How well do first-principles methods describe theta-CuAl2 (I4/mcm)?

### Lattice constant a
| source | value | notes |
|---|---|---|
| measured | 6.066 Å | θ (tetragonal) |
| PBE | 6.055 Å | calculated |
| r²SCAN+rVV10 | 5.986 Å | calculated |
| revPBE | 6.088 Å | calculated |
| LDA | 5.948 Å | calculated |
| PBE0 | 6.083 Å | calculated |
| r²SCAN0 | 6.038 Å | calculated |
| AM05 | 6.02 Å | calculated |
| r2SCAN | 5.992 Å | calculated |
| vdW-DF2 | 6.194 Å | calculated |
| r²SCAN+D3 | 5.959 Å | calculated |
| HSE06 | 6.09 Å | calculated |
| PBEsol | 5.996 Å | calculated |
| r²SCAN+D4 | 5.973 Å | calculated |
| optB86b-vdW | 6.06 Å | calculated |

### Young's modulus
| source | value | notes |
|---|---|---|
| measured | 105 GPa | body-centred tetragonal |
| SCAN | 144 GPa | calculated |
| PBE | 103 GPa | calculated |
| vdW-DF3-opt2 | 105 GPa | calculated |
| LDA | 121 GPa | calculated |
| MS2 | 127 GPa | calculated |
| rVV10 | 98.2 GPa | calculated |
| revPBE | 98.4 GPa | calculated |
| r2SCAN | 116 GPa | calculated |
| BEEF-vdW | 99.6 GPa | calculated |
| rev-vdW-DF2 | 104 GPa | calculated |
| EAM (force field) | 146.1 GPa | calculated |
| HSE06 | 94.3 GPa | calculated |
| optB88-vdW | 95.6 GPa | calculated |
| PBEsol | 115 GPa | calculated |

### Lattice constant c
| source | value | notes |
|---|---|---|
| measured | 4.87 Å | θ (tetragonal), precipitate in Al alloy matrix |
| r²SCAN+D4 | 4.784 Å | calculated |
| r2SCAN | 4.813 Å | calculated |
| r²SCAN+rVV10 | 4.793 Å | calculated |
| rVV10 | 4.843 Å | calculated |
| vdW-DF-cx | 4.801 Å | calculated |
| PBEsol | 4.832 Å | calculated |
| optB86b-vdW | 4.817 Å | calculated |
| LDA | 4.781 Å | calculated |
| PBE0 | 4.763 Å | calculated |
| HSE06 | 4.764 Å | calculated |
| PBE | 4.885 Å | calculated |
| revPBE | 4.911 Å | calculated |
| B3LYP | 4.817 Å | calculated |
| PBE+D3 | 4.809 Å | calculated |

### Superconducting temperature
| source | value | notes |
|---|---|---|
| measured | 1.02 K | Al2Cu type |
| measured | 1 K | - |
| r²SCAN, by McMillan's formula | 0.52 K | calculated |
| r²SCAN, by Allen and Dynes formula | 0.53 K | calculated |
| r2SCAN | 0.43 K | calculated |
| anisotropic Eliashberg theory in PBEsol | 0.3 K | calculated |
| isotropic Eliashberg theory in PBEsol | 0.2 K | calculated |

### Band gap
| source | value | notes |
|---|---|---|
| measured | 0 eV | Al2Cu type, a metal, no gap |
| LDA | 0.00 eV | calculated |
| r2SCAN | 0.00 eV | calculated |
| optB86b-vdW | 0.00 eV | calculated |
| PBE | 0.00 eV | calculated |
| TPSS | 0.00 eV | calculated |
| r²SCAN-L | 0.00 eV | calculated |
| HSE06 | 0.00 eV | calculated |
| PBE+D3(BJ) | 0.00 eV | calculated |
| vdW-DF | 0.00 eV | calculated |
| N12-SX | 0.00 eV | calculated |
| BEEF-vdW | 0.00 eV | calculated |
| PBEsol | 0.00 eV | calculated |
| rSCAN | 0.00 eV | calculated |
| OFR2 | 0.00 eV | calculated |

### Debye temperature
| source | value | notes |
|---|---|---|
| measured | 402 K | single crystal, from elastic constants, pulse-echo-overlap elastic constants at 4.2 K |
| r2SCAN | 427.4 K | calculated |
| EAM (force field) | 481.5 K | calculated |
| PET-OMAD-S (machine-learned potential) | 384.7 K | calculated |
| PBEsol | 425.5 K | calculated |